DFT results

Calculations on Li2HfMoO6 (R-3) with SevenNet-l3i5 (machine-learned potential) yield a lowest optical phonon at the zone centre (negative if imaginary) of 109.6 cm⁻¹.
With PET-OMat-S (machine-learned potential), we obtain for CrB-type YbSi (Cmcm) a lowest optical phonon at the zone centre (negative if imaginary) of 101.5 cm⁻¹.
Calculations on VFe2Al (Fm-3m) with DFT-LDA yield a lowest optical phonon at the zone centre (negative if imaginary) of 240.5 cm⁻¹.
With PBEsol+D3(BJ), we obtain for cubic perovskite KMgF3 (Pm-3m) a lowest optical phonon at the zone centre (negative if imaginary) of 153.0 cm⁻¹, a mean electronic relative permittivity of 2.126, a long-wavelength refractive index (mean over directions) of 1.458 and a birefringence (extraordinary less ordinary index) of 0.000. In experiments on it, the electronic permittivity is 1.85 (single crystal, infrared reflectivity at room temperature) and the refractive index is 1.404 (at 632.8 nm).
Calculations on W2CrO9 (P-3m1) with MACE-MPA-0 (machine-learned potential) yield a lowest optical phonon at the zone centre (negative if imaginary) of -338.3 cm⁻¹.
With GFN1-xTB (tight binding), we obtain for Sn11Si (Cm) a lowest optical phonon at the zone centre (negative if imaginary) of 19.43 cm⁻¹.
With PET-MAD-S 1.6 (machine-learned potential), we obtain for ordered Sn0.4375Ge0.125Si0.4375 (P3m1) a lowest optical phonon at the zone centre (negative if imaginary) of 20.10 cm⁻¹.
With MACE-MPA-0 (machine-learned potential), we obtain for BaAuInAs2 (P3m1) a lowest optical phonon at the zone centre (negative if imaginary) of 44.69 cm⁻¹.
Calculations on hcp Li with PET-OMAD-S (machine-learned potential) yield a lowest optical phonon at the zone centre (negative if imaginary) of 126.2 cm⁻¹.
With MACE-MPA-0 (machine-learned potential), we obtain for ZnBi2GeO6 (R3) a lowest optical phonon at the zone centre (negative if imaginary) of 83.22 cm⁻¹.
Calculations on NbMoCo6 (P-6m2) with PET-OMat-S (machine-learned potential) yield a lowest optical phonon at the zone centre (negative if imaginary) of 123.9 cm⁻¹.
Calculations on RbAgCl2 (P-3m1) with PBE+D3(BJ) yield a lowest optical phonon at the zone centre (negative if imaginary) of 50.67 cm⁻¹.
Calculations on zinc-blende InAs (F-43m) (+2% biaxial strain in the (001) plane) with GGA-PBE yield a lowest optical phonon at the zone centre (negative if imaginary) of 195.4 cm⁻¹.
With GGA-PBEsol, we obtain for cubic PbHfO3 (at 3 GPa) a lowest optical phonon at the zone centre (negative if imaginary) of -112.6 cm⁻¹, a mean electronic relative permittivity of 6.702, a long-wavelength refractive index (mean over directions) of 2.589 and a birefringence (extraordinary less ordinary index) of 0.000.
Calculations on Cu2AlSe2 (I4/mmm) (on the lattice of Cu2TlSe2) with PET-OMat-S (machine-learned potential) yield a lowest optical phonon at the zone centre (negative if imaginary) of -102.0 cm⁻¹.
Calculations on beta-Sn (I41/amd) (+2% biaxial strain in the (001) plane, other dimensions held) with PW91 yield a lowest optical phonon at the zone centre (negative if imaginary) of 42.03 cm⁻¹.
Calculations on CdZnTe2 (P3m1) with GGA-PBE yield a lowest optical phonon at the zone centre (negative if imaginary) of 31.28 cm⁻¹.
With GGA-PBEsol, we obtain for AgLiS (Cmcm) a lowest optical phonon at the zone centre (negative if imaginary) of 27.27 cm⁻¹.
With MACE-MPA-0 (machine-learned potential), we obtain for TaNbN2 (P3m1) a lowest optical phonon at the zone centre (negative if imaginary) of 93.99 cm⁻¹.
With GGA-PBE, we obtain for Ga2CS (R3m) (+2% uniaxial strain along [0001], other dimensions held) a lowest optical phonon at the zone centre (negative if imaginary) of 100.5 cm⁻¹.
Calculations on CdZnSeTe (Pmm2) (-0.8% biaxial strain in the (100) plane) with SevenNet-l3i5+D3(BJ) (machine-learned potential) yield a lowest optical phonon at the zone centre (negative if imaginary) of 37.94 cm⁻¹.
Calculations on AlNbTe2 (P-3m1) with MACE-MPA-0 (machine-learned potential) yield a lowest optical phonon at the zone centre (negative if imaginary) of 89.05 cm⁻¹.
With GFN1-xTB (tight binding), we obtain for zinc-blende BP (F-43m) (-3% uniaxial strain along [110], other dimensions held) a lowest optical phonon at the zone centre (negative if imaginary) of 795.9 cm⁻¹.
With optB88-vdW, we obtain for wurtzite GaN (P63mc) (+2.4% uniaxial strain along [1-100]) a lowest optical phonon at the zone centre (negative if imaginary) of 130.5 cm⁻¹.